{"formula": "LaMg6Sn2", "sg": "P4/mmm", "xc": "DFT (r2SCAN)", "Sn 5p orbital occupancy per atom": 3.6, "DOS-weighted average of E − EF over occupied Sn 5p states [eV]": -2.62}
{"formula": "perovskite MnVO3", "xc": "r2SCAN+U shifted to the HSE06 gap", "n(0)": 2.65, "ion-clamped dielectric constant": 7.02, "refractive index at 589 nm": 2.95, "zero-frequency electronic birefringence Δn(0)": 0.393, "birefringence at a wavelength of 589 nm": 0.406, "direct absorption edge (α = 1 μm⁻¹) [eV]": 1.60}
{"formula": "ZnCrO4", "sg": "C2/m", "xc": "DFT (r2SCAN)", "calculated direct gap Eg^dir [eV]": 2.45}
{"formula": "Ca3Cr3(AsO4)4", "sg": "P21/c", "xc": "r2SCAN+U", "calculated electronic band gap [eV]": 1.87}
{"formula": "PbPtF6", "sg": "R-3m", "xc": "r2SCAN shifted to the HSE06 gap + spin-orbit coupling", "n⊥c (λ = 589 nm)": 1.82, "c-axis refractive index at 589 nm": 1.90}
{"formula": "FeRh3Zn2", "sg": "P4/mmm", "xc": "DFT (r2SCAN)", "mean atoms-in-molecules (AIM) charge on Fe [e]": 0.75, "mean atoms-in-molecules (AIM) charge on Rh [e]": -0.54, "mean atoms-in-molecules (AIM) charge on Zn [e]": 0.44}
{"formula": "WCo2Ni", "sg": "I4/mmm", "xc": "DFT (r2SCAN)", "net magnetization [Bohr magnetons per atom]": 0.00}
{"formula": "MgIn4Sn", "sg": "P-6m2", "xc": "DFT (r2SCAN)", "mean atoms-in-molecules (AIM) charge on Mg [e]": 1.23, "mean atoms-in-molecules (AIM) charge on In [e]": -0.29, "mean atoms-in-molecules (AIM) charge on Sn [e]": -0.06}
{"formula": "Sr2Ca6PtAg", "sg": "Fm-3m", "xc": "DFT (r2SCAN)", "plasma frequency [eV]": 3.30, "r.m.s. Fermi speed [×10⁵ m/s]": 5.10, "λ × ρ0 [×10⁻¹⁶ Ω m²]": 24.7, "spin polarization of the current [%]": -8}
{"formula": "Ba4SrInGa5", "sg": "P-6m2", "xc": "DFT (r2SCAN)", "mean atoms-in-molecules (AIM) charge on Ba [e]": 1.07, "mean atoms-in-molecules (AIM) charge on Sr [e]": 1.26, "mean atoms-in-molecules (AIM) charge on In [e]": -2.30, "mean atoms-in-molecules (AIM) charge on Ga [e]": -0.65}
{"formula": "K2ThI4Br2", "sg": "C2/m", "xc": "r2SCAN+rVV10", "formation energy per atom [eV per atom]": -1.68}
{"formula": "RhPd8Au2", "sg": "C2/m", "xc": "DFT (r2SCAN)", "net magnetization [Bohr magnetons per atom]": 0.38}
{"formula": "CoSi", "sg": "P21/c", "xc": "DFT (r2SCAN)", "bulk elastic modulus [GPa]": 237, "experiment": "CoSi (P213): bulk modulus 207 GPa"}
{"formula": "ordered Mg1.5Zn0.5Ag3", "sg": "P21/m", "xc": "DFT (r2SCAN)", "D(EF) [per eV per atom]": 0.27}
{"formula": "Sc3As2", "sg": "Pnma", "xc": "DFT (r2SCAN)", "plasma frequency [eV]": 1.79, "r.m.s. Fermi speed [×10⁵ m/s]": 2.07, "λ × ρ0 [×10⁻¹⁶ Ω m²]": 33.5, "ωp,min [eV]": 1.09, "max. plasma freq. [eV]": 2.56, "resistivity × MFP along the best axis [×10⁻¹⁶ Ω m²]": 17.1}
{"formula": "tetragonal TmAgTe2", "xc": "r2SCAN+rVV10", "G-modulus [GPa]": 24.9, "elastic modulus [GPa]": 64.2, "ν": 0.29, "D_calc [g/cc]": 7.80, "bulk modulus [GPa]": 50.6, "universal anisotropy index A^U": 0.75, "experiment": "density 7.78 g/cm³ (tetragonal, AgGdTe2 type, X-ray)"}
{"formula": "Sc2CoNiAl", "sg": "Imm2", "xc": "DFT (r2SCAN)", "volume per atom [A^3/atom]": 15.8}
{"formula": "Hf6RuZn", "sg": "I4/mmm", "xc": "DFT (r2SCAN)", "total DOS at the Fermi energy calculated with SOC [per eV per atom]": 0.69, "binding energy per atom relative to free atoms (SOC included) [eV per atom]": 5.69}
{"formula": "Ru3RhGa4", "sg": "Pmmm", "xc": "DFT (r2SCAN)", "Ru 4d orbital occupancy per atom": 7.5, "DOS-weighted average of E − EF over occupied Ru 4d states [eV]": -2.04, "Rh 4d orbital occupancy per atom": 8.4, "DOS-weighted average of E − EF over occupied Rh 4d states [eV]": -2.60, "Ga 4s orbital occupancy per atom": 0.9, "DOS-weighted average of E − EF over occupied Ga 4s states [eV]": -7.55}
{"formula": "RuAl14", "sg": "P42/mnm", "xc": "DFT (r2SCAN)", "Fermi-level DOS projected onto Ru 4d orbitals (per eV per Ru atom)": 0.62, "Fermi-level DOS projected onto Al 3p orbitals (per eV per Al atom)": 0.25}
{"formula": "layered Na2Fe(PO4)F", "xc": "r2SCAN+U", "distance between the nearest phosphorus and oxygen atoms [Å]": 1.52, "distance between the nearest iron and oxygen atoms [Å]": 2.02, "distance between the nearest iron and fluorine atoms [Å]": 2.11, "distance between the nearest sodium and oxygen atoms [Å]": 2.29}
{"formula": "ordered Hf0.5Zr0.5Sb0.5As0.5", "sg": "P-3m1", "xc": "DFT (r2SCAN)", "Hf 5d orbital occupancy per atom": 3.2, "DOS-weighted average of E − EF over occupied Hf 5d states [eV]": -3.04, "Zr 4d orbital occupancy per atom": 3.2, "DOS-weighted average of E − EF over occupied Zr 4d states [eV]": -2.77, "Sb 5s orbital occupancy per atom": 1.5, "DOS-weighted average of E − EF over occupied Sb 5s states [eV]": -9.97}
{"formula": "Ca3SbP", "sg": "Pmmn", "xc": "r2SCAN+rVV10", "electron effective mass me* along the a direction [mₑ]": 0.31, "electron effective mass along [001] [mₑ]": 0.54, "effective mass of electrons along the crystallographic b axis [mₑ]": 0.92}
{"formula": "Sc6Cu2Ag", "sg": "Immm", "xc": "DFT (r2SCAN)", "formation energy per atom [eV per atom]": -0.16}
{"formula": "Au3Zn2Ga2", "sg": "C2/m", "xc": "DFT (r2SCAN)", "(ρλ)_max (worst transport axis) [×10⁻¹⁶ Ω m²]": 12.7}
{"formula": "W5As4", "sg": "I4/m", "xc": "DFT (r2SCAN)", "σ_abs/V for a small spherical nanoparticle in water at λ = 400–700 nm [μm²/μm³]": 12, "σ_abs/V for a small spherical nanoparticle in water at λ = 700–1350 nm [μm²/μm³]": 4.8}
{"formula": "Zr2TiSnO8", "sg": "P2", "xc": "DFT (r2SCAN)", "E_hull [meV atom⁻¹]": 52, "cohesive energy [eV per atom]": 6.62, "D_calc [g/cc]": 5.60, "heat of formation with spin-orbit effects included [eV per atom]": -3.116}
{"formula": "Cr2MnIrN", "sg": "Pmm2", "xc": "DFT (r2SCAN)", "(ρλ)_max (worst transport axis) [×10⁻¹⁶ Ω m²]": 36.0}
{"formula": "Eu3Ge2As4", "sg": "P21/c", "xc": "r2SCAN+rVV10", "volume per atom [A^3/atom]": 25.3}
{"formula": "RbAmS4", "sg": "P4/nbm", "xc": "r2SCAN+rVV10", "mean Rb Bader volume [Å^3]": 27.7, "mean Am Bader volume [Å^3]": 19.4, "mean S Bader volume [Å^3]": 25.0}
{"formula": "HoSI", "sg": "Pmmn", "xc": "r2SCAN+rVV10", "electron effective mass me* along the a direction [mₑ]": 0.50, "effective mass of electrons along the crystallographic b axis [mₑ]": 1.2, "electron effective mass along [001] [mₑ]": 1.9}
{"formula": "Hf3NiAl2C", "sg": "Fd-3m", "xc": "DFT (r2SCAN)", "formation energy per atom [eV per atom]": -0.77}